Simulation summary

In experiments on Na2TeO4 (Pbcn), the volume is 13.22 Å³/atom (diffraction).
Q: What does PBEsol give for tetragonal Na2TeO4 [#139]?
A: The volume is 13 A^3/atom.

Task: estimate the MACE-MPA-0 (machine-learned potential) result for tetragonal platinum iridium silicide PtIrSi [#129].
Answer: volume 15 A^3/atom

In experiments on SeO2 (P42/mbc), the volume is 14.65 Å³/atom (173 K, diffraction).
Task: estimate the PET-OMat-S+D3(BJ) (machine-learned potential) result for monoclinic SeO2 [#15].
Answer: volume 16 A^3/atom

Q: What does LDA give for orthorhombic Nb-Ru-Rh-Pt compound NbRuRhPt [#47]?
A: The volume is 14 A^3/atom.

Task: estimate the PET-OMat-S (machine-learned potential) result for In2AlAs2Bi [Cm].
Answer: volume 30 A^3/atom

Q: What does r2SCAN give for trigonal Ti5HfCN5 [#156]?
A: The volume is 10 A^3/atom.

Q: What does PBEsol give for rhombohedral calcium aluminum tin oxide CaAl2SnO6 [#146]?
A: The volume is 10 A^3/atom.

Q: What does PBEsol give for orthorhombic Rb3K3Hg3Te2Se [#44] (pressure: 1 GPa)?
A: The volume is 33 A^3/atom.